{"compound": "TiNbNiAl5", "space_group": "P2", "method": "HSE06 hybrid DFT", "theoretical VBM–CBM gap [eV]": 0.00}
{"compound": "Hf3Ge2", "space_group": "P4/mbm", "system": "external pressure of 2.5 GPa", "method": "DFT (PBEsol)", "theoretical VBM–CBM gap [eV]": 0.00, "measured": "Hf3Ge2 (P4/mbm) at ambient pressure: band gap = 0 eV (metallic, no gap)"}
{"compound": "orthorhombic BaSi2", "system": "biaxially strained by +3.6% in the (100) plane, cell otherwise fixed", "method": "r2SCANh", "theoretical VBM–CBM gap [eV]": 1.55, "measured": "unstrained BaSi2 (orthorhombic BaSi2 type, Pnma): band gap = 1.3 eV (300 K, indirect)"}
{"compound": "Mn3Co2", "space_group": "C2/c", "method": "r2SCAN meta-GGA", "theoretical VBM–CBM gap [eV]": 0.00}
{"compound": "Ni6Ge2Si", "space_group": "P-62m", "method": "rMS-RPBEl", "theoretical VBM–CBM gap [eV]": 0.00}
{"compound": "CsGeBiI6", "space_group": "P312", "method": "mBEEF", "theoretical VBM–CBM gap [eV]": 2.70}
{"compound": "HfTi2Pt4Sb4", "space_group": "Aem2", "method": "DD-RSH-CAM", "theoretical VBM–CBM gap [eV]": 1.13}
{"compound": "NbV2Si", "space_group": "Ama2", "method": "PBEsol+DMFT", "theoretical VBM–CBM gap [eV]": 0.00}
{"compound": "O", "space_group": "P42/mnm", "system": "external pressure of 1.5 GPa", "method": "PBEsol+D3", "theoretical VBM–CBM gap [eV]": 0.58}
{"compound": "Mo4CrW5Co2", "space_group": "C2/m", "method": "DFT (PBEsol)", "theoretical VBM–CBM gap [eV]": 0.00}
{"compound": "CoIn6", "space_group": "P4/mmm", "system": "uniaxial strain ε = +1% along [100]", "method": "BEEF-vdW", "theoretical VBM–CBM gap [eV]": 0.00}
{"compound": "CoPt3", "space_group": "P4/nmm", "system": "cell parameters taken from CoMn3", "method": "HSE06 hybrid DFT", "theoretical VBM–CBM gap [eV]": 0.00}
{"compound": "C10H16N2O8Pd", "space_group": "P1", "system": "external pressure of 0.5 GPa", "method": "evGW0@PBEsol", "theoretical VBM–CBM gap [eV]": 5.66}
{"compound": "Cu2SnTe3", "space_group": "Imm2", "method": "HSE06 hybrid DFT", "remark": "doubtful", "theoretical VBM–CBM gap [eV]": 0.28}
{"compound": "Y2S3", "space_group": "Fddd", "method": "DFT (PBEsol)", "theoretical VBM–CBM gap [eV]": 1.60, "measured": "Y2S3 (monoclinic, P21/m): band gap = 2.58 eV"}
{"compound": "C20H8Cl4N2", "space_group": "P21/c", "method": "HLE16", "theoretical VBM–CBM gap [eV]": 0.64}